Calculations on the hafnium tin telluride HfSnTe4 (I-4) ((001) in-plane biaxial strain of +2.4%, no out-of-plane cell relaxation) with DFT-PBEsol (remark: doubtful: the gap is so narrow that the bands may be inverted) yield an electron effective mass of 0.62 m_e.
With r2SCAN+D3(BJ), we obtain for Ga4 S1 Se1 Te2 (P3m1) ((0001) plane strained biaxially by -2.4%) a theoretical smallest direct gap of 0.588 eV.
With DFT (LDA), we obtain for Ba2TiNbO6 (P4/mmm) (on the lattice of Sr2TiNbO6) a density of states within about 0.2 eV of the Fermi level of 0.185 states/eV per atom.
With PET-MAD-S 1.6+D3(BJ) (machine-learned potential), we obtain for Bi1 S1 Sb1 Te2 (R3m) (remark: without LO-TO splitting) a highest zone-center phonon of 232 cm-1.
Calculations on D022 TiAl3 (I4/mmm) with DFT-PBEsol yield a volume of 15.6 Å³/atom.
With DFT-PBEsol, we obtain for the lithium gallium sulfide LiGaS2 (P2_1) (+3.6% [100] uniaxial strain, lateral dimensions fixed) a uniaxial stress, positive in tension of 2.462 GPa.
When SnO2 (P42/mnm) is measured, the volume is 11.92 Å³/atom (diffraction). Calculations on rutile SnO2 with r2SCAN+D3(BJ) yield a volume of 12.0 Å³/atom.
With DFT-r2SCAN, we obtain for Sc3Y2Al3N8 (Cm) a shortest distance from N to its first shell of neighbours of 1.927 Å and a longest distance from N to its first shell of neighbours of 2.402 Å.
With DFT-PBEsol, we obtain for C2 Nb1 Si1 (P-4m2) a density of states within about 0.2 eV of the Fermi level of 0.637 states/eV per atom and a mean Fermi velocity of 3.551 10⁵ m/s.
With rev-vdW-DF2, we obtain for the lead cadmium chloride Pb2CdCl6 (P3m1) a density of 4.772 g/cm³, a mean distance to the nearest neighbour of 2.835 Å, a lattice constant a of 4.141 Å and a mean distance from the Cl site to its 3 nearest neighbours of 2.835 Å.
Calculations on LiAl2 intermetallic (Fm-3m) with WC yield a density of states within about 0.2 eV of the Fermi level of 0.385 states/eV per atom and a mean Fermi velocity of 10.92 10⁵ m/s.
In the lab, CaH2 (orthorhombic, Pnma) shows a formation enthalpy of -181.5 kJ/mol. Calculations on CaH2 (Fm-3m) with PET-MAD-S 1.6 (machine-learned potential) yield a formation energy of -0.64 eV/atom.
With BLYP, we obtain for the strontium zirconium oxide SrZrO3 (Pm-3m) (at 5 gigapascals) a lowest optical phonon at the zone centre (negative if imaginary) of -65.09 cm⁻¹.
With DFT-PBE, we obtain for Ge2 Si2 Ti3 Zr1 (Pmm2) (at 8 gigapascals) a volume of 15.3 Å³/atom.
Calculations on PdPt2 (Immm) with DFT-PBE (remark: doubtful: it includes the strain energy of another functional's geometry) yield a formation energy of 0.00 eV/atom.
Calculations on a sheet of InGaSe3 (-1% uniaxial strain in its plane, at right angles to a shortest lattice vector) with DFT-PBE (remark: doubtful) yield an electron affinity of 5.75 eV.